{"compound": "GeS", "space_group": "R3m", "method": "GW (G0W0@PBE)", "remark": "doubtful: the step to a band edge, which was taken from another method's bands, may not hold here", "theoretical energy band gap [eV]": 0.19, "measured": "GeS (phase not stated): band gap = 1.65 eV (direct)"}
{"compound": "NiO", "system": "isolated sheet", "method": "WC", "net spin moment [μB per atom]": 0.52}
{"compound": "21R-SiC", "system": "biaxially strained by +0.8% in the (0001) plane", "method": "DFT-PBEsol", "theoretical E_g^dir [eV]": 2.827, "measured": "unstrained SiC (cubic, F-43m): smallest direct gap = 6.0 eV (300 K)"}
{"compound": "Cs3CdCl5", "space_group": "I4/mcm, tetragonal", "method": "DFT-PBEsol", "CBM effective mass [m_0]": 0.50}
{"compound": "CaAl2Si2", "space_group": "P-3m1, trigonal", "system": "biaxially strained by +1% in the (0001) plane", "method": "DFT-PBEsol", "electronic density of states near the Fermi level (within about 0.2 eV) [states/eV per atom]": 0.156, "strain-induced change in total energy [meV atom⁻¹]": 2.084, "average in-plane normal stress (+ tensile, − compressive) [GPa]": 1.606}
{"compound": "AuCuO", "space_group": "Cmme, orthorhombic", "system": "3 GPa", "method": "DFT (LDA)", "volume [A^3/atom]": 14.0}
{"compound": "PbGeTi2O6", "space_group": "P4/mmm, tetragonal", "system": "10 GPa", "method": "DFT-PBEsol", "theoretical E_g^dir [eV]": 1.757}
{"compound": "MgCo6Ge3Si3", "space_group": "P-6m2, hexagonal", "system": "6 GPa", "method": "DFT-PBE", "electronic density of states near the Fermi level (within about 0.4 eV) [states/eV per atom]": 0.505}
{"compound": "Hg5S4Se", "space_group": "I-4m2", "method": "DFT-r2SCAN", "ΔH_f [eV atom⁻¹]": -0.20}
{"compound": "MgZnSe2", "space_group": "R3m, rhombohedral", "method": "DFT-PBEsol", "ΔH_f [eV atom⁻¹]": -0.92}
{"compound": "Fe2CoPd", "space_group": "P4/mmm, tetragonal", "method": "EAM (force field)", "volume [A^3/atom]": 12.4}
{"compound": "CdIn2Se4", "space_group": "Aem2", "method": "PET-MAD-S 1.6 (machine-learned potential)", "volume [A^3/atom]": 29.3}
{"compound": "Pd2Au3Cu2Si3", "space_group": "P2/m, monoclinic", "system": "-1.6% [010] uniaxial strain", "method": "DFT-PBE", "electronic density of states near the Fermi level (within about 0.2 eV) [states/eV per atom]": 0.288}
{"compound": "SnSi9", "space_group": "Imm2, orthorhombic", "method": "PET-OMAD-S (machine-learned potential)", "softest optical mode frequency at q = 0 (negative if unstable) [cm⁻¹]": 65.34}
{"compound": "rock-salt YN", "method": "DFT-r2SCAN", "volume [A^3/atom]": 14.7, "measured": "volume = 14.65 Å³/atom (diffraction)"}
{"compound": "TiV2NbO8", "space_group": "Cmm2, orthorhombic", "system": "-3% [001] uniaxial strain", "method": "AM05", "electronic density of states near the Fermi level (within about 0.4 eV) [states/eV per atom]": 0.413, "spin polarization ratio near the Fermi energy [%]": 68.64, "largest on-site spin moment [μB]": 1.278}